* ZrPtGe in F-43m: LDA+SOC electron effective mass m* 1.13 m0
* ZrSnS4, sheet, +0.8% uniaxial strain in its plane, at right angles to a shortest lattice vector: PBEsol lowest optical phonon frequency at Γ (imaginary shown as negative) 28.27 1/cm
* Al₃PAsSb in P3m1: MS2 (remark: doubtful: it includes the strain energy of another functional's geometry) formation enthalpy -0.47 eV per atom
* wurtzite BN, under biaxial strain of +1.6% in the (112̄0) plane: GFN1-xTB (tight binding) cell volume per atom 6.1 Å3/atom; vs lab value: unstrained BN (F-43m): volume 5.91 Å³/atom (diffraction)
* Sc₃AlO₆ in R3: PBEsol (remark: doubtful) mh* (harmonic average over directions) 1.270 m0
* HfTi₂SnS₈ in C2/m: PBE formation enthalpy -1.07 eV per atom
* vacancy-ordered double perovskite Cs2PbCl6 in Fm-3m, +2.25% uniaxial strain along [111]: PBE+D3(BJ) (remark: doubtful) mh* (harmonic average over directions) 2.160 m0
* GeSiO₄ in Cmmm: HSE06 calculated Eg (direct) 4.781 eV